Simulation summary

[LDA] Al2TeSe in R3m: bulk elastic modulus = 29 GPa
[PBEsol] cubic strontium titanate in #221, +2% biaxial strain in the (001) plane: lowest optical phonon frequency at Γ (imaginary shown as negative) = -190.6 1/cm, average high-frequency dielectric constant = 6.431 [measured: unstrained SrTiO3 (Pm-3m): electronic permittivity = 6.2 (square of refractive index)]
[MACE-MPA-0+D3(BJ) (machine-learned potential)] In3GaP4 in #215, -3% uniaxial strain along [110]: E_strained − E_unstrained = 6.511 meV per atom, uniaxial tensile stress (negative in compression) = -2.875 GPa
[PBE0] In2NAs in #31, +2.4% biaxial strain in the (001) plane (remark: doubtful: the step to a band edge, which was taken from another method's bands, may not hold here): theoretical band-gap energy = 0.0 eV
[EAM (force field)] AuCuAl4 in Cccm, +2.4% uniaxial strain along [100]: cell volume per atom = 17 Å3/atom
[optB88-vdW] MgGePb2N4 in #5: cell volume per atom = 16 Å3/atom
[GFN1-xTB (tight binding)] Ga5AlP6 in Pm: cell volume per atom = 22 Å3/atom
[LDA] alpha-quartz SiO2 in P3121: cell volume per atom = 11 Å3/atom [measured: volume = 12.55 Å³/atom (diffraction)]
[PBE+D3(BJ)] BiAsS3, sheet (remark: doubtful: it includes the strain energy of another functional's geometry): heat of formation = -0.2 eV per atom
[PBE] Pt3NiSi4 in #26: longest center-to-vertex distance in the Ni coordination polyhedron = 2.882 Å
[PET-OMat-S+D3(BJ) (machine-learned potential)] Ga3AlP2As2 in Amm2, +2.4% uniaxial strain along [010]: E_strained − E_unstrained = 4.354 meV per atom, uniaxial tensile stress (negative in compression) = 2.614 GPa
[PBE] Ti3Mo3C4Si2 in #164: density of electronic states g(E) within roughly 0.4 eV on either side of the Fermi level = 0.530 states/eV per atom